Calculated properties

Q: What does SevenNet-0 (machine-learned potential) give for ScInGa2O6 (P3m1) (6 GPa)?
A: The volume per atom is 11.6 A^3/atom.

Task: estimate the PET-OMAD-S (machine-learned potential) result for ZrNbSi2 (Pmmm).
Answer: volume per atom 16.5 A^3/atom

Q: What does DFT-LDA give for L12 Fe3Ga (Pm-3m) (-2.4% uniaxial strain along [001])?
A: The volume per atom is 11.3 A^3/atom.
Experiment gives unstrained Fe3Ga (Pm-3m) a volume of 12.45 Å³/atom (diffraction).

Q: What does DFT (PBE) give for CsHoCoSe3 (Cmcm)?
A: The volume per atom is 30.2 A^3/atom.

Task: estimate the PET-OMAD-S+D3(BJ) (machine-learned potential) result for CuInW2O8 (P2).
Answer: volume per atom 11.3 A^3/atom
In experiments on CuInW2O8 (C2/c), the volume is 11.68 Å³/atom (diffraction).

Task: estimate the MEAM (force field) result for L10 CoPt (P4/mmm) (at 3 GPa).
Answer: volume per atom 13.3 A^3/atom
As measured, CoPt (P4/mmm) at ambient pressure has a volume of 13.34 Å³/atom (diffraction).

Q: What does PET-OMat-S (machine-learned potential) give for Hf3Ge3N8 (R3)?
A: The volume per atom is 13.6 A^3/atom.

Task: estimate the DFT (PBEsol) result for Ba3TiO5 (I4/mcm).
Answer: volume per atom 17.3 A^3/atom

Task: estimate the DFT (PBEsol) result for LuBiIn2O6 (P-3m1).
Answer: volume per atom 14.4 A^3/atom

Task: estimate the PET-OMat-S (machine-learned potential) result for TiWRuAg (P4mm).
Answer: volume per atom 16.3 A^3/atom

Q: What does PET-OMat-S (machine-learned potential) give for MgGeSb2 (Pna21)?
A: The volume per atom is 32.6 A^3/atom.

Q: What does DFT (PBEsol) give for MoFe2Al (Fm-3m) (remark: not the ground state)?
A: The volume per atom is 12.1 A^3/atom.